crystal	symmetry	system	measured	functional	remark	result
K₃TaO₈	I4̄2m	-	a = 6.8 Å (powder X-ray diffraction)	DFT (PBEsol)	-	unit cell dimension a 6.782 Å; lattice parameter c 7.775 Å; density 3.958 g cm⁻³; ⟨dNN⟩ 1.837 Å
Cs₂CuScCl₆	P3̄m1	-	-	DFT (PBE)	-	computed bandgap 1.61 eV
SrMgGe	F4̄3m	-	-	DFT (PBEsol)	-	K0 39 GPa
hexagonal diamond Si	-	-0.5% uniaxial strain along [1-100]	unstrained Si (4-layer polytype, P63/mmc): highest zone-centre phonon = 516 cm⁻¹ (powder, Raman at room temperature)	PW91	without LO-TO splitting	highest optical phonon frequency at Γ 501 cm^-1
2H-SnS₂	P3̄m1	+0.5% biaxial strain in the (0001) plane	unstrained SnS2 (CdI2 type (C6), P-3m1): smallest direct gap = 2.88 eV (direct transition, optical absorption)	GW (G0W0@PBE)	-	computed lowest direct band-gap energy E_dir 2.412 eV
Ba₂SnTiO₆	Fm3̄m	+2% uniaxial strain along [001]	-	MACE-MPA-0 (machine-learned potential)	-	volume 13.9 A^3/atom
Al₄Sb₃P	P4̄3m	-	-	PBE+D3	-	volume 27.0 A^3/atom
2H-ScCuO₂	P6₃/mmc	at 3 GPa	-	PBE+SOC	-	average electron effective mass 1.08 m₀
AlGaAs₂	Cm	Cm order with 44% unlike pairs	-	DFT (PBE)	doubtful: it includes the strain energy of another functional's geometry	ΔEf -0.40 eV per atom
FeBr₂	-	ultrathin sheet, +1% biaxial strain in its plane	-	DFT (PBEsol)	-	⟨dNN⟩ 2.580 Å; height difference Δz between the highest and lowest atoms 2.961 Å; shortest Fe–neighbor distance in the first coordination shell 2.580 Å; maximum first-shell bond length around iron 2.580 Å
ZrS₂	-	ultrathin sheet, +4.8% uniaxial strain in its plane, at right angles to a shortest lattice vector	-	HSE06@PBE	-	VBM depth below vacuum 6.90 eV
YbZrWO₆	P4mm	on the lattice of YbTiWO6	-	DFT (PBEsol)	-	⟨dNN⟩ 1.957 Å; mean bond length between the Zr site and its 6 nearest neighbours 2.019 Å